{"formula": "MgCu2-type SrAl2", "sg": "Fd-3m", "xc": "r2SCAN", "computed band gap [eV]": 0.00}
{"formula": "HfGe", "sg": "Cmcm", "xc": "r2SCAN", "net magnetic moment [μB/atom]": 0.00}
{"formula": "GaPSeS3", "sg": "P21/c", "xc": "r²SCAN+rVV10", "volume [Å³/atom]": 24.0}
{"formula": "Li2HgSnTe4", "sg": "I-4", "case": "temperature: 300, doping: 20", "xc": "r²SCAN's bands with HSE06's correction to the gap (with spin-orbit coupling)", "computed band gap with spin-orbit coupling, negative for an overlap [eV]": 1.49}
{"formula": "TiMoH3", "sg": "P4/nmm", "xc": "r2SCAN", "highest vibration at Γ, without the longitudinal shift [cm⁻¹]": 1354, "lowest optical vibration [cm⁻¹]": 129, "frequency of H in step with its own copies [cm⁻¹]": 1240}
{"formula": "BeGeF6", "sg": "R-3", "xc": "r2SCAN", "volume [Å³/atom]": 9.8}
{"formula": "LiAl2", "sg": "I4/mmm", "xc": "PBEsol", "logarithmic mean energy of the phonons that couple [meV]": 22.7, "London penetration depth without defects [nm]": 31, "coherence length without defects [nm]": 1124, "product of λ and the phonons' mean square energy [meV²]": 320}
{"formula": "BaHg", "sg": "Pm-3m", "xc": "r2SCAN", "formation energy [eV/atom]": -0.59}
{"formula": "BeCrO4", "sg": "I-4", "xc": "r2SCAN", "density [g/cm³]": 2.33, "cohesive energy [eV/atom]": 5.22}
{"formula": "Be7SiN6", "sg": "Pc", "case": "window: 880 1010", "xc": "r2SCAN", "remark": "with a line 91% as strong at 979 cm⁻¹", "strongest infrared line between 880 and 1010 cm⁻¹ [cm⁻¹]": 936}
{"formula": "Pb3In2Se3Cl2", "sg": "R3m", "xc": "r²SCAN+rVV10", "net magnetic moment [μB/atom]": 0.00}
{"formula": "alpha-sodium tetrathiophosphate", "xc": "r2SCAN", "net magnetic moment [μB/atom]": 0.00}
{"formula": "beta′-NbRu", "xc": "r2SCAN", "density [g/cm³]": 10.21, "cohesive energy [eV/atom]": 6.59, "states at Fermi level [per eV per atom]": 1.12}
{"formula": "CsHgSbSe3", "sg": "Cmcm", "case": "gap: own, wavelength: 2000, thickness: 500", "xc": "r²SCAN+rVV10", "computed height of the onset of absorption above the band gap [eV]": 0.16, "computed Kane energy of the transition across the least direct gap [eV]": 2.28, "spread of the onset of absorption between polarisations [eV]": 1.09, "absorption coefficient at 2000 nm [per μm]": 0.00, "limiting solar efficiency of a film 500 nm thick [%]": 18.5}
{"formula": "Ba3Pb5S8", "sg": "Pmm2", "xc": "r²SCAN+rVV10", "mean electron effective mass [m_e]": 0.50}
{"formula": "VSbO4", "sg": "Cc", "xc": "r²SCAN+rVV10", "formation energy [eV/atom]": -2.10}
{"formula": "CsCo2Se2", "sg": "I4/mmm", "xc": "PBEsol", "formation energy [eV/atom]": -0.51}
{"formula": "Hg6TaTe4F9", "sg": "R3", "xc": "r²SCAN with independent particles and HSE06's gap", "electronic permittivity by independent particles": 3.95, "Abbe number": 11.2, "spread of the onset of absorption between polarisations [eV]": 0.06, "absorption coefficient at 589 nm [per μm]": 0.00}
{"formula": "CuAuI2", "sg": "C2/m", "xc": "r²SCAN+rVV10", "density-of-states mass of the electrons [mₑ]": 1.23, "electron mass in the lightest direction [mₑ]": 0.16, "electron mass in the heaviest direction [mₑ]": 1.54, "electrons' distance to the next band at their edge [eV]": 0.56, "density-of-states mass of the holes [mₑ]": 0.62, "hole mass in the lightest direction [mₑ]": 0.30}
{"formula": "NaCON", "sg": "R-3c", "xc": "r2SCAN", "density [g/cm³]": 2.53, "energy above competing phases [meV/atom]": -57, "cohesive energy [eV/atom]": 5.20}
{"formula": "K2PdCl4", "sg": "P4/mmm", "expt.": "volume 28.77 Å³/atom (diffraction)", "xc": "r²SCAN+rVV10", "volume [Å³/atom]": 28.1}
{"formula": "PtTl2Bi2", "sg": "P4bm", "xc": "r²SCAN+rVV10", "share of sunlight that a flat surface absorbs [%]": 35, "mean absorption of a small sphere in water from 400 to 700 nm [μm² per μm³]": 13.3}
{"formula": "CsAl(SeO4)2", "sg": "P-3", "xc": "r2SCAN", "static dielectric constant": 6.1}
{"formula": "Zr3Ga5", "sg": "Cmcm", "xc": "r2SCAN", "spin polarisation of the current, negative for the minority spin [%]": 0.0, "lowest plasma frequency of any direction [eV]": 2.73, "highest plasma frequency of any direction [eV]": 3.50, "resistivity times mean free path [10⁻¹⁶ Ω m²]": 23.8, "resistivity times mean free path, along the best axis [10⁻¹⁶ Ω m²]": 20.5, "resistivity times mean free path, along the worst axis [10⁻¹⁶ Ω m²]": 26.7}